| Crystal | Space group | Case | Functional | Result | experiment |
|---|---|---|---|---|---|
| orthorhombic tantalum niobium nitride TaNb2N3 | #71 | - | revPBE | density of states within about 0.2 eV of the Fermi level 0.462 states/eV per atom | - |
| hexagonal SiO2 | #182 | - | HSE06 | calculated smallest direct gap 7.227 eV | SiO2 (P42/mnm): optical gap = 8.75 eV (single crystal, 290 K, optical absorption threshold) |
| ZrTiMo4N6 | P-3m1 | +2.25% biaxial strain in the (0001) plane | PBEsol | strain normal to the (0001) plane -1.191 % | - |
| cubic scandium zirconium oxide Sc2Zr2O7 | #227 | - | SevenNet-0 (machine-learned potential) | lowest optical phonon at the zone centre (negative if imaginary) -177.0 cm⁻¹ | - |
| Fe2Co3Pt | Cmmm | - | PET-OMat-S (machine-learned potential) | volume 12.2 Å³/atom | - |
| cubic PbTiO3 | #221 | pressure: 4 GPa | GLLB-SC | calculated smallest direct gap 3.042 eV | - |
| orthorhombic lead tin titanium oxide Pb2SnTiO6 | #25 | - | PBEsol | volume 13.2 Å³/atom | - |
| orthorhombic AlB3N3As | #25 | - | MACE-MPA-0+D3(BJ) (machine-learned potential) | volume 11.9 Å³/atom | - |